1. InGaAl3Sb5 [R3m, No. 160]: r2SCAN harmonic average of the effective mass of holes over crystal directions 0.146 m₀
2. Cs<sub>5</sub>K<sub>3</sub>S<sub>2</sub>Se<sub>2</sub> [Cm, #8], uniaxial strain ∥ [100]: +2.4%: r2SCAN atomic volume 43.9 Å³ per atom
3. Li<sub>2</sub>Nb<sub>2</sub>Se<sub>3</sub>O [P3m1, #156]: LDA atomic volume 15.1 Å³ per atom
4. Na<sub>2</sub>Bi<sub>2</sub>O<sub>2</sub>SSe [P4mm, #99], uniaxial strain ∥ [001]: +0.75%: PBEsol average ε<sub>∞</sub> 8.299, long-wavelength refractive index n<sub>∞</sub> averaged over polarisation directions 2.881
5. RbTlTeSe4 [Cm]: r²SCAN+SOC computed VBM–CBM gap 0.93 eV
6. MoS2 [P63mc]: rVV10 density of states within about 0.2 eV of the Fermi energy 0.440 states/eV per atom
7. ordered Zr<sub>0.5</sub>Ti<sub>0.5</sub>Zn<sub>2</sub> [Pmmm, #47]: HSE03 atomic volume 16.3 Å³ per atom
8. thorium oxydifluoride (ThOF<sub>2</sub>) [Pmmn, #59]: MS0 formation energy -3.98 eV atom⁻¹ [expt.: ThOF2 (phase not stated): formation enthalpy -1665.2 kJ/mol (298 K)]
9. In<sub>2</sub>GaAs<sub>2</sub>P [Cm, #8]: r2SCAN atomic volume 25.5 Å³ per atom
10. 4H-tin(IV) sulfide, [0001]–[1-100] shear strain: +1.8%: LDA (remark: without LO-TO splitting) highest-frequency Γ mode without LO–TO splitting 354 cm⁻¹ [expt.: unstrained SnS2 (P-3m1): highest zone-centre phonon 339 cm⁻¹ (single crystal, room-temperature far-infrared reflectivity)]
11. intermetallic Ca<sub>3</sub>Al<sub>4</sub>Zn<sub>2</sub> [P-62m, #189]: WC (remark: doubtful) density of states within about 0.2 eV of the Fermi energy 0.473 states/eV per atom
12. D019 AlZr<sub>3</sub>: r2SCAN atomic volume 21.1 Å³ per atom [expt.: AlZr3 (Pm-3m): volume 21.18 Å³/atom (diffraction)]